Simulation summary

formula & space group & system & method & remark & calculated Eg [eV] & measured \\
\hline
HgI & Cmme & - & HSE06+D3(BJ) & - & 0.00 & HgI (I4/mmm): band gap = 2.37 eV (at 300 K, by optical absorption, on a single crystal) \\
HgZn3SeTe3 & R3m & - & evGW0@r2SCAN & - & 0.82 & - \\
cubic Al3Ti & Pm-3m & on the lattice of TiRu3 & HSE06 & - & 0.00 & unstrained Al3Ti (phase not stated): band gap = 0 eV (metallic, no gap) \\
monoclinic Ag2CuC3N3S3 & Cm & +2.4% biaxial strain in the (001) plane & HSE06 & - & 3.20 & - \\
trigonal Nb6CN5 & P-31m & - & r2SCAN & - & 0.00 & - \\
rock-salt MgSe & - & -4.5% uniaxial strain along [111] & r2SCAN & - & 2.12 & unstrained MgSe (zinc blende, F-43m): band gap = 4.05 eV (300 K) \\
rhombohedral SnMnF6 & R-3 & - & BLYP & not the ground state & 1.23 & - \\
trigonal VZrCSi & P-3m1 & - & HISS & - & 0.00 & - \\
orthorhombic Rh2Y2Mg & Immm & at 6 GPa & LDA (VWN) & - & 0.00 & - \\
orthorhombic AgCs3O2 & Ibam & - & r2SCAN+D3(BJ) & - & 1.83 & - \\
tetragonal ReK2RbO4 & I-4 & - & PBEsol & - & 2.03 & - \\
Br3F & Cmc21 & at 2 GPa & r2SCAN+D4 & - & 1.42 & - \\
inverse Heusler CoTi2Si & - & on the lattice of Ti2CoGa & HSE06 & doubtful & 0.59 & - \\
triclinic ScTe2 & P-1 & - & rev-vdW-DF2 & - & 0.00 & - \\
21R-SiC & R3m & +1.2% uniaxial strain along [1-100] & r2SCAN+rVV10 & - & 2.10 & unstrained SiC (21R, R3m): band gap = 2.86 eV (exciton energy gap, at 4.2 or 6 K) \\
monoclinic PbCaSr2Te4 & P2/m & +1% uniaxial strain along [001] & evGW0@r2SCAN & - & 3.03 & - \\
orthorhombic Pd2Co3La & Cmmm & -1% uniaxial strain along [010] & r2SCAN & - & 0.00 & - \\
CaPdBi2O6 & R3 & - & MN12-L & - & 1.92 & - \\
CuBiOTe & P4/nmm & -0.75% uniaxial strain along [100] & HSE06 & - & 0.48 & unstrained CuBiOTe (P4/nmm): optical gap = 0.4 eV (optical absorption) \\
tetragonal NbTa2TiC4 & P4/mmm & - & HSEsol & - & 0.00 & - \\
tetragonal SnPtPd2 & P4/mmm & -4.5% biaxial strain in the (001) plane & r2SCAN & - & 0.00 & - \\
Mg3CdO4 & P4/mmm & - & HSE06 & - & 2.87 & - \\
Co2Zn2Ge & P-3m1 & - & HSE12 & - & 0.00 & - \\
zinc-blende BeS & F-43m & -2% biaxial strain in the (111) plane & PBEsol & - & 2.74 & unstrained BeS (F-43m): band gap = 5.5 eV \\
monoclinic As2O2S & C2/c & - & vdW-DF2 & - & 1.72 & - \\
rhombohedral MgSe2 & R-3m & +1.2% biaxial strain in the (0001) plane & HSE06 & - & 0.87 & - \\
wurtzite BeSe & P63mc & - & HSE06+D3(BJ) & - & 4.10 & BeSe (F-43m): band gap = 4.2 eV \\
monoclinic LiKRbAs & P21/m & - & DD-PBE0 & - & 1.59 & - \\
Ba5SrO2Se4 & C2/m & - & HSE06 & - & 2.79 & - \\
tetragonal CoNb2 & I4/mcm & - & HSE12 & - & 0.00 & - \\
tetragonal HfY2Mg3 & P4/mmm & - & HSE06 & - & 0.00 & - \\
orthorhombic CdSr2S3 & Immm & - & HSE06 & - & 3.01 & - \\